Computed values

| compound | space group | method | volume [Å³ per atom] | lab value |
|---|---|---|---|---|
| AgCrSe2 (silver chromium diselenide) | R3m, rhombohedral | DFT-r2SCAN | 21.2 | volume = 20.74 Å³/atom (300 K, diffraction) |